First-principles data

PBEsol+D3 predicts that wurtzite GaSb has a volume of 29 Å³ per atom.
PBEsol predicts that KI [Pm-3m] has a computed band gap of 3.3 eV. In the lab, KI (Fm-3m) shows a band gap of 6.3 eV (direct).
r2SCAN predicts that AgGa [Pm-3m] (on the lattice of IrGa) has a mean distance to the nearest neighbour of 2.623 Å and a mean distance from the Ag site to its 8 nearest neighbours of 2.623 Å.
PBE gives Mn3Ni [Pm-3m, cubic] (remark: not the ground state) a volume of 11 Å³ per atom.
GFN1-xTB (tight binding) gives SnSi3Ge4 [P3m1, trigonal] a volume of 24 Å³ per atom.
PBE gives Ta2O5 [Pmmn, orthorhombic] (remark: doubtful: it includes the strain energy of another functional's geometry) an energy of formation of -2.8 eV per atom. When Ta2O5 (phase not stated) is measured, the formation enthalpy is -488.8 kcal/mol, or -3.028 eV/atom (298 K, combustion calorimetry).
PBEsol predicts that NiMnV2O7 [C2] has a mean distance from the Ni site to its 6 nearest neighbours of 2.016 Å.
rigid-ion Morse (force field) gives MgZnO2 [P-4m2, tetragonal] (biaxially strained by -2% in the (001) plane) an energy relative to the unstrained cell of 2.326 meV/atom and a mean in-plane stress, positive in tension of -1.652 GPa.
PET-OMat-S (machine-learned potential) gives Ga3AlAsP2Sb [Amm2] an energy of formation of -0.3 eV per atom.
MACE-MPA-0 (machine-learned potential) predicts that In3Ag5O4 [C2/m, monoclinic] has a lowest optical phonon at the zone centre (negative if imaginary) of -53.13 cm⁻¹.
r2SCAN gives Ti2WMoC4 [C2/m, monoclinic] (biaxially strained by +1% in the (001) plane) a volume of 10 Å³ per atom.
PBEsol predicts that HfSi5N8 [Pm, monoclinic] (biaxially strained by +1.2% in the (001) plane) has a volume of 12 Å³ per atom.
PBEsol gives Sn2GeSiO8 [Cmmm] a mean electron mass of 0.23 electron masses.
PET-OMat-S (machine-learned potential) predicts that Ca3SbN [Pm-3m] (+1% uniaxial strain along [110]) has a volume of 23 Å³ per atom. When unstrained Ca3SbN (Pm-3m) is measured, the volume is 22.87 Å³/atom (diffraction).
PBEsol predicts that ScInN2 [P4/mmm, tetragonal] (-1.5% axial strain in the [001] direction) has a computed smallest direct gap of 1.013 eV.
PBEsol predicts that AlBNAs [Pmm2, orthorhombic] has a density of 4.330 g/cm³, a mean distance to the nearest neighbour of 1.816 Å, a lattice constant a of 2.714 Å, a lattice constant b of 3.564 Å, a lattice constant c of 5.024 Å and a mean distance from the As site to its 2 nearest neighbours of 2.168 Å.